First-principles data

Formula & Symmetry & System & Functional & Remark & V/N [A^3/atom] & experiment \\
\hline
Ag$_{2}$HgSnS$_{3}$Se & Cm & -1% [010] uniaxial strain & PBEsol & - & 24.6 & - \\
CsCdCl$_{3}$ (cesium cadmium chloride) & P6$_{3}$/mmc & - & PET-MAD-S 1.6 (machine-learned potential) & - & 30.6 & CsCdCl3 (Pm-3m): volume = 28.12 Å³/atom (diffraction) \\
LaNiBi & P6$_{3}$/mmc & - & LDA & - & 23.5 & - \\
LaHgHfP$_{3}$ & P2$_{1}$/m & - & r2SCAN+D3(BJ) & - & 21.4 & - \\
MnAuNi & I4mm & - & HSE06 & not the ground state & 14.8 & - \\
RbLiAg2Te2 & P-3m1 & - & WC & - & 27.0 & - \\
NiAs-type titanium monoselenide & - & under biaxial strain of -2% in the (11-20) plane & r²SCAN & - & 16.8 & unstrained TiSe (P63/mmc): volume = 17.06 Å³/atom (diffraction) \\
Cs$_{2}$CuCl & Cmcm & - & r2SCAN+rVV10 & - & 40.2 & - \\
HfSn$_{2}$S$_{6}$ & R-3 & at p = 1.5 GPa & optB88-vdW & - & 22.4 & - \\
WRu$_{2}$Ni & P4/mmm & -1% [001] uniaxial strain & MACE-MPA-0 (machine-learned potential) & - & 13.5 & - \\
Li$_{2}$SnS$_{3}$ & Imm2 & - & PBEsol & - & 21.7 & Li2SnS3 (C2/c): volume = 18.06 Å³/atom (296 K, diffraction) \\
L12 NbIr$_{3}$ & - & under biaxial strain of +1.5% in the (001) plane & PBEsol & - & 14.9 & unstrained NbIr3 (Pm-3m): volume = 14.72 Å³/atom (diffraction) \\
AuInSTe & I2$_{1}$2$_{1}$2$_{1}$ & - & MACE-MPA-0+D3(BJ) (machine-learned potential) & - & 28.2 & - \\
LaAu$_{5}$ & F-43m & - & PET-MAD-S 1.6 (machine-learned potential) & - & 20.6 & - \\
cristobalite-type aluminum phosphate & I-4 & under biaxial strain of -3% in the (001) plane & MS-PBEl & - & 15.5 & unstrained AlPO4 (P3221): volume = 12.88 Å³/atom (298 K, diffraction) \\
SnGeSe$_{4}$ & C2/m & - & PET-OMat-S+D3(BJ) (machine-learned potential) & - & 23.9 & - \\
MoNbRuCu & P2/m & - & PBEsol & - & 14.4 & - \\
PdSe (palladium(II) selenide) & P4$_{2}$/mmc & at p = 1.5 GPa & PBEsol & - & 21.0 & PdSe (P42/mbc) at ambient pressure: volume = 19.50 Å³/atom (153 K, diffraction) \\
BiAlPAs & Cc & - & HSE06 & - & 25.1 & - \\
TiGeO$_{4}$ & I-4m2 & - & PBEsol & - & 11.1 & - \\
ScLaPt$_{2}$Al$_{2}$ & P-3m1 & at p = 12 GPa & HSE06 & - & 18.2 & - \\
BeAl$_{2}$TeSe$_{3}$ & P1 & - & PBEsol & - & 23.5 & - \\
InAl2P3 & Imm2 & at 1 GPa & GFN1-xTB (tight binding) & - & 22.7 & - \\
Ba2YO3F & P4/nmm & - & r²SCAN & - & 18.6 & - \\
Cs$_{3}$Rb$_{3}$Cl$_{2}$Br$_{4}$ & C2 & - & MACE-MPA-0 (machine-learned potential) & - & 44.2 & - \\
Sr$_{2}$CoZnO$_{2}$Se$_{2}$ & P3m1 & - & PBEsol & not the ground state & 19.6 & - \\
B$_{2}$PAs & Pmc2$_{1}$ & under biaxial strain of -1.2% in the (001) plane & rSCAN & - & 12.3 & - \\
InGa$_{3}$As$_{2}$Sb$_{2}$ & Amm2 & - & MS0 & - & 27.4 & - \\
K$_{2}$AlInTe$_{4}$ & I-42m & - & PBEsol & - & 32.3 & - \\
Y3MoO6 & R-3 & - & PBEsol & - & 13.8 & - \\
AgTlSe2 & R-3m & +1.2% biaxial strain in the (11-20) plane & mBEEF & - & 23.7 & unstrained AgTlSe2 (P-31m): volume = 28.01 Å³/atom (diffraction) \\
KLiSnS$_{2}$ & C2/m & - & PET-MAD-S 1.6+D3(BJ) (machine-learned potential) & - & 25.7 & - \\